First-principles data

compound & symmetry & system & method & volume [Å³/atom] & expt. \\
\hline
orthorhombic VAu & Pmma & - & r²SCAN & 15.4 & - \\
monoclinic BaAuAgSnGe & C2 & - & GGA-PBEsol & 23.9 & - \\
tetragonal Li$_4$OBr$_2$ & I4/mmm & - & PET-MAD-S 1.6 (machine-learned potential) & 15.1 & - \\
triclinic Re$_2$As$_3$P$_5$ & P1 & - & HISS & 16.8 & - \\
Si4As7N & R3 & - & r²SCAN+rVV10 & 16.8 & - \\
tetragonal KTlBr$_2$ & P4/mmm & - & r²SCAN & 36.7 & - \\
tetragonal Nb$_4$CuAl & I422 & - & HSE & 16.6 & - \\
tetragonal Bi$_2$O$_2$Se & I4/mmm & biaxially strained by -1.5% in the (110) plane & PBEsol+D3 & 18.1 & unstrained Bi2O2Se (I4/mmm): volume 18.49 Å³/atom (diffraction) \\